gamma-Fe2SiO4 (Fd-3m): theory against experiment

Volume: measured: 9.98 Å³/atom (296 K, diffraction); 9.98 Å³/atom (293 K, diffraction) | calculated: GGA-PBE 10.04 Å³/atom; CHGNet 0.3.0 (machine-learned potential) 10.46 Å³/atom; DFT-LDA 9.427 Å³/atom; r2SCAN+U 10.03 Å³/atom; GGA-PBEsol 9.695 Å³/atom; SevenNet-l3i5 (machine-learned potential) 10.34 Å³/atom; PBE+U 10.37 Å³/atom; HSE06 hybrid DFT 9.96 Å³/atom; PET-OMat-S (machine-learned potential) 10.3 Å³/atom; r2SCAN meta-GGA 9.77 Å³/atom
Density: measured: 4.848 g/cm³ (γ, spinel type, X-ray density); 4.85 g/cm³ (spinel); 4.849 g/cm³ (γ (spinel), 296 K, X-ray diffraction) | calculated: PBE+U 4.66 g/cm³; DFT-LDA 5.128 g/cm³; r2SCAN+U 4.82 g/cm³; GGA-PBE 4.816 g/cm³; GGA-PBEsol 4.936 g/cm³; r2SCAN meta-GGA 4.95 g/cm³; HSE06 hybrid DFT 4.85 g/cm³
Shear modulus: measured: 73.6 GPa (ultrasonic interferometry) | calculated: r2SCAN+U 66 GPa
Lattice constant a: measured: 8.234 Å (γ (spinel), 296 K, X-ray diffraction); 8.235 Å (gamma (spinel), powder, 298 K, X-ray diffraction in diamond anvil cell); 8.237 Å (293 K, diffraction); 8.231 Å (ahrensite) | calculated: DFT-LDA 8.08 Å; GGA-PBE 8.253 Å; GGA-PBEsol 8.158 Å
Grüneisen parameter at 300 K: measured: 1.29 (spinel, thermodynamic gamma from measured heat capacity, calorimetry) | calculated: r2SCAN+U, quasi-harmonic to first order 1.28